Na2TiSb2O8 in C2/m | r2SCAN+rVV10 | K$_{0}$ 83 GPa
Mo$_{2}$W$_{3}$Cl$_{15}$ in C2/m, #12 | r2SCAN linear response | Weiss temperature from linear-response exchange parameters -446 K
Ru$_{3}$LuB in Pm-3m, #221 | r2SCAN | magnetic moment 0.00 μB/atom
CuTiB in Cmcm, #63 | PBE | formation enthalpy -0.61 eV atom⁻¹
Cu2FeVO4 in P21/m, transition: Néel | r2SCAN+U fit to orders | molecular-field Néel point (fit to ordered spin states) 147 K | Curie-Weiss temperature from energy mapping -74 K | magnon band width W$_{mag}$ (fit to spin configurations) 44 meV | magnon speed from a fit to the energies of magnetic configurations 4.1 km s⁻¹
UAuCsNTe in P4/nmm, #129 | the learned potential PET-OMATPES, at its own relaxed structure and not DFT's | equilibrium volume predicted by a machine-learned interatomic potential 26.75 Å3/atom | formation energy ΔE$_{f}$ with structures relaxed and evaluated by a machine-learned interatomic potential -1.181 eV atom⁻¹ | machine-learned force field energy above the hull of competing phases at MLFF-optimised geometries 49 meV/atom
Au$_{2}$PbCl$_{4}$ in P4/mmm, #123 | HSE06 | magnetic moment 0.00 μB/atom
CuCoLa$_{2}$I in P-6m2, #187 | r2SCAN | computed band gap 0.00 eV
LiClO$_{4}$ in P-43m, #215 | PBE | average volume per atom 12.0 Å3/atom; vs experiment: LiClO4 (Pnma): volume = 11.91 Å³/atom (173 K, diffraction)
LaY2Co2 in C2/m | PBEsol | formation enthalpy -0.14 eV atom⁻¹
UOCl$_{3}$ in P4$_{2}$/mnm, #136 | r2SCAN+rVV10 | rigidity modulus 16 GPa | Young's modulus 40 GPa
Fe$_{5}$AgO$_{8}$ in R-3m, #166 | r2SCAN+U | magnetic moment 0.36 μB/atom
Bi$_{2}$Si$_{2}$O$_{7}$ in P-1, #2 | PBE | average volume per atom 14.2 Å3/atom
4H-Ge | r2SCAN | formation enthalpy 0.01 eV atom⁻¹
Fe$_{2}$KSe$_{2}$ in I4/mmm, #139 | PBEsol | magnetic moment 0.00 μB/atom
SmCrO3 in Imma | PBE | average volume per atom 11.4 Å3/atom; vs experiment: SmCrO3 (Pm-3m): volume = 11.50 Å³/atom (diffraction)